crystal  symmetry  system  method  remark  result  experiment
Tc3Sc2Si  #194  -  phonons alone in r2SCAN, at 300 K  -  electron mean free path at 300 K 5.2 nm  -
WGeSi  #129  -  PBEsol  -  computed E_g 0.0 eV  -
Ba2MnTiO6  Fm-3m  -  r2SCAN+U  -  largest atomic magnetic moment 2.64 μ_B; saturation magnetization 0.00 T; min(E_non-FM) − E_FM -14 meV per magnetic atom  -
WSi12As6  #2  (001)-oriented surface  r²SCAN  -  specific surface energy 0.0 J m-2  -
Lu2O2Se  P63/mmc  temperature: 300  r2SCAN+rVV10  -  κ_L along the highest-κ direction at 300 K (r2SCAN, BTE) 17.61 W/m·K; r2SCAN-BTE orientationally averaged lattice thermal conductivity at 300 K in the isotopically pure limit 15.72 W/m·K; four-phonon (4ph) share of scattering among the phonons responsible for heat transport at 300 K from the Peierls–Boltzmann equation in r2SCAN 4.5 %; phonon mean free path at 50% cumulative lattice thermal conductivity at 300 K (BTE, r2SCAN) 45.4 nm; aa component of the lattice thermal conductivity tensor at 300 K (BTE with r2SCAN force constants) 17.61 W/m·K; lattice thermal conductivity along the b axis at 300 K (BTE, r2SCAN) 17.61 W/m·K  -
chalcopyrite copper aluminum disulfide  #122  -  r²SCAN  -  average volume per atom 18 Å³/atom  volume = 18.57 Å³/atom (diffraction)
Sn3PbO8  #21  -  r2SCAN+rVV10  -  shear modulus 45 GPa; Young modulus 123 GPa  -
beta-arsenic telluride  -  -  rev-vdW-DF2  -  formation energy 0.0 eV per atom  As2Te3 (monoclinic, C2/m): formation enthalpy = -37.7 kJ/mol, or -0.0781 eV/atom (298.15 K)
Ru2SrO6  #162  -  r²SCAN  -  formation energy -1.7 eV per atom  -
barium tritelluride  #113  temperature: 300  r2SCAN+rVV10  -  lattice contribution to the c-axis thermal conductivity at 300 K from Boltzmann transport theory at the r2SCAN level 0.96 W/m·K  -
MgGeTe2  #166  -  r2SCAN+rVV10  -  average volume per atom 26 Å³/atom  -
Se3S  #152  -  r2SCAN+rVV10  -  calculated density 4.25 g cm⁻³; decomposition energy (negative if stable) 27 meV per atom; cohesive energy 2.77 eV per atom  -
Cs2SiICl3  #62  window: 120 400  r2SCAN+rVV10  with a line 73% as strong at 387 cm⁻¹  frequency of the most intense Raman mode in the 120–400 cm⁻¹ range 352 1/cm  -
CaSrN4  #141  -  r²SCAN  -  average volume per atom 14 Å³/atom  -
Nb2VMoSe6  P6322  -  r²SCAN  -  K_0 74 GPa  -
GaIrRe2Ge4  #118  -  r²SCAN  -  calculated density 12.47 g cm⁻³; decomposition energy (negative if stable) 124 meV per atom; cohesive energy 5.06 eV per atom  -